{"formula": "TiCu2Ge", "sg": "P4/mmm", "xc": "PBEsol", "remark": "without LO-TO splitting", "highest optical phonon frequency at Γ [cm⁻¹]": 310}
{"formula": "LaTaO4", "sg": "I4_1/a", "case": "(001) biaxial strain, ε = +1.2%", "xc": "PBEsol", "remark": "without LO-TO splitting", "highest optical phonon frequency at Γ [cm⁻¹]": 800, "experiment": "unstrained LaTaO4 (P21/c): highest zone-centre phonon 832 cm⁻¹ (polycrystal, 97.5% dense, infrared reflectivity fit)"}
{"formula": "K2SnMg2Te4", "sg": "C2/m", "case": "at the lattice parameters of Tl2SnMg2Te4", "xc": "r2SCAN", "remark": "without LO-TO splitting", "highest optical phonon frequency at Γ [cm⁻¹]": 301}
{"formula": "Ga2S2Te", "sg": "I41md", "case": "+1.5% uniaxial strain along [100]", "xc": "r2SCAN", "remark": "without LO-TO splitting", "highest optical phonon frequency at Γ [cm⁻¹]": 382}
{"formula": "hcp Al", "sg": "P6_3/mmc", "case": "under uniaxial strain of -0.8% in the [0001] direction", "xc": "SevenNet-0 (machine-learned potential)", "remark": "without LO-TO splitting", "highest optical phonon frequency at Γ [cm⁻¹]": 236}
{"formula": "CdZn4S3Te2", "sg": "R3m", "case": "+1.5% biaxial strain in the (11-20) plane, other dimensions held", "xc": "Stillinger-Weber (force field)", "remark": "without LO-TO splitting", "highest optical phonon frequency at Γ [cm⁻¹]": 420}
{"formula": "Ti6O", "sg": "P-31m", "case": "(11-20) biaxial strain, ε = +2%", "xc": "r2SCAN", "remark": "without LO-TO splitting", "highest optical phonon frequency at Γ [cm⁻¹]": 501}
{"formula": "In5GaAsPSb4", "sg": "Cm", "case": "+0.5% uniaxial strain along [100]", "xc": "PBEsol", "remark": "without LO-TO splitting", "highest optical phonon frequency at Γ [cm⁻¹]": 291}
{"formula": "Cs2Cu2Cl2IBr", "sg": "Amm2", "case": "under uniaxial strain of +3% in the [001] direction", "xc": "PET-MAD-S 1.6 (machine-learned potential)", "remark": "without LO-TO splitting", "highest optical phonon frequency at Γ [cm⁻¹]": 244}
{"formula": "reidite (ZrSiO4)", "xc": "r2SCAN", "remark": "without LO-TO splitting", "highest optical phonon frequency at Γ [cm⁻¹]": 890, "experiment": "highest zone-centre phonon 887 cm⁻¹ (298 K, Raman)"}
{"formula": "LuTlTe2", "sg": "R-3m", "xc": "PET-OMAD-S (machine-learned potential)", "remark": "without LO-TO splitting", "highest optical phonon frequency at Γ [cm⁻¹]": 125}
{"formula": "CsLiSnBr4Cl2", "sg": "C2", "xc": "PBEsol", "remark": "without LO-TO splitting", "highest optical phonon frequency at Γ [cm⁻¹]": 291}
{"formula": "BaZr2As2", "sg": "I4/mmm", "xc": "HSE06", "remark": "without LO-TO splitting", "highest optical phonon frequency at Γ [cm⁻¹]": 263}
{"formula": "Ga3AlP2Sb2", "sg": "Cmm2", "case": "[001] axis strained by +4.5%, remaining dimensions unchanged", "xc": "HSE06", "remark": "without LO-TO splitting", "highest optical phonon frequency at Γ [cm⁻¹]": 367}
{"formula": "NaSnIrH6", "sg": "P3m1", "xc": "PBEsol", "remark": "without LO-TO splitting", "highest optical phonon frequency at Γ [cm⁻¹]": 2010}
{"formula": "CGe2Si2", "sg": "R3m", "xc": "PET-OMAD-S (machine-learned potential)", "remark": "without LO-TO splitting", "highest optical phonon frequency at Γ [cm⁻¹]": 715}